{"compound": "SrOsRuO6", "space_group": "P312", "method": "PBEsol", "volume [Å³/atom]": 13.7}
{"compound": "Sr2CdO3", "space_group": "I4/mmm", "system": "external pressure of 4 GPa", "method": "LDA", "volume [Å³/atom]": 14.6}
{"compound": "Ag2BaSrSb2", "space_group": "P-4m2", "method": "r²SCAN", "volume [Å³/atom]": 33.7}
{"compound": "YbWF6", "space_group": "Fm-3m", "method": "r²SCAN", "volume [Å³/atom]": 18.8}
{"compound": "BeCd3Se4", "space_group": "I-42m", "method": "vdW-DF3-opt1", "volume [Å³/atom]": 25.1}
{"compound": "CsK4ClI4", "space_group": "Immm", "method": "HSE06", "volume [Å³/atom]": 45.3}
{"compound": "InAl2NAs2", "space_group": "Imm2", "system": "under biaxial strain of -0.75% in the (100) plane", "method": "r2SCAN+SOC", "volume [Å³/atom]": 19.5}
{"compound": "Ba2Zn4AlGaSn2", "space_group": "Amm2", "method": "GAM", "volume [Å³/atom]": 25.4}
{"compound": "BeMg3S4", "space_group": "P-43m", "method": "PBEsol", "volume [Å³/atom]": 20.2}
{"compound": "Ag10InSn", "space_group": "C2/m", "system": "under biaxial strain of +1.5% in the (001) plane", "method": "HSE06", "volume [Å³/atom]": 18.6}
{"compound": "BaAu2Ga2", "space_group": "I4/mmm", "method": "LDA", "volume [Å³/atom]": 22.0}
{"compound": "SnGe4C", "space_group": "I-4m2", "system": "external pressure of 1 GPa", "method": "LDA", "volume [Å³/atom]": 19.3}
{"compound": "CuTlSSe", "space_group": "I212121", "method": "r2SCAN+D4", "volume [Å³/atom]": 23.6}
{"compound": "1T-SnSe2", "space_group": "P-3m1", "system": "+2% uniaxial strain along [0001]", "expt.": "unstrained SnSe2 (P-3m1): volume 25.64 Å³/atom (diffraction)", "method": "rev-vdW-DF2", "volume [Å³/atom]": 26.7}
{"compound": "Ti2CuPd5", "space_group": "I4/mmm", "system": "under biaxial strain of -3.6% in the (001) plane", "method": "HSEsol", "volume [Å³/atom]": 13.7}
{"compound": "VFeB2", "space_group": "Amm2", "system": "at 10 GPa", "method": "r2SCAN+rVV10", "volume [Å³/atom]": 8.2}
{"compound": "Fe2Zn3", "space_group": "P-3m1", "method": "PET-OMat-S (machine-learned potential)", "volume [Å³/atom]": 14.9}
{"compound": "rutile SnO2", "system": "under biaxial strain of +1% in the (100) plane", "expt.": "unstrained SnO2 (P42/mnm): volume 11.92 Å³/atom (diffraction)", "method": "r²SCAN", "volume [Å³/atom]": 12.2}
{"compound": "NbSi2", "space_group": "Cmcm", "expt.": "NbSi2 (P6222): volume 14.60 Å³/atom (diffraction)", "method": "r2SCAN-L", "volume [Å³/atom]": 15.1}
{"compound": "MgNbCu4", "space_group": "F-43m", "method": "PET-MAD-S 1.6 (machine-learned potential)", "volume [Å³/atom]": 13.6}
{"compound": "RbIn2", "space_group": "Imma", "method": "HSE06", "volume [Å³/atom]": 34.5}
{"compound": "FeNi4", "space_group": "Immm", "method": "HSE06", "volume [Å³/atom]": 11.3}
{"compound": "TaTiPd4Zn2", "space_group": "Cmmm", "method": "PET-OMat-S (machine-learned potential)", "volume [Å³/atom]": 15.2}
{"compound": "Y2PdAg", "space_group": "P4/mmm", "system": "under biaxial strain of -1% in the (110) plane", "method": "PBEsol", "volume [Å³/atom]": 21.7}
{"compound": "vacancy-ordered double perovskite Cs2PtBr6", "method": "PET-OMat-S (machine-learned potential)", "volume [Å³/atom]": 37.5}
{"compound": "Zr3AlC", "space_group": "Pm-3m", "method": "HSE06", "volume [Å³/atom]": 18.2}
{"compound": "KN3", "space_group": "R-3m", "expt.": "KN3 (I4/mcm): volume 16.62 Å³/atom (diffraction)", "method": "PBEsol", "volume [Å³/atom]": 20.2}
{"compound": "zinc-blende CdSe", "system": "under biaxial strain of +1.5% in the (111) plane", "expt.": "unstrained CdSe (P63mc): volume 28.05 Å³/atom (diffraction)", "method": "LDA", "volume [Å³/atom]": 27.4}
{"compound": "LaYBi2", "space_group": "C2/m", "method": "PBEsol", "volume [Å³/atom]": 32.7}
{"compound": "GaAl4As4Sb", "space_group": "I-4m2", "method": "PBEsol", "volume [Å³/atom]": 24.0}
{"compound": "Ga2B2AsPSb2", "space_group": "C2", "method": "HSE06", "volume [Å³/atom]": 19.5}
{"compound": "V2W2C3", "space_group": "Imm2", "method": "PET-OMat-S (machine-learned potential)", "volume [Å³/atom]": 10.8}